At the DFT-r2SCAN level, trigonal LiSrAlF6 (#163) shows an average volume per atom of 12.7 Å³ per atom. According to DFT-r2SCAN, hexagonal Ba2Ni2S (#194) has an average volume per atom of 25.9 Å³ per atom. At the DFT-r2SCAN level, barite-type BaBeF4 shows an average volume per atom of 13.7 Å³ per atom. In the lab, BaBeF4 (Pnma) shows a volume of 13.86 Å³/atom (diffraction). According to DFT-r2SCAN, NaH (Fm-3m) has an average volume per atom of 13.9 Å³ per atom. Experimentally, NaH (Fm-3m) has a volume of 14.53 Å³/atom (diffraction).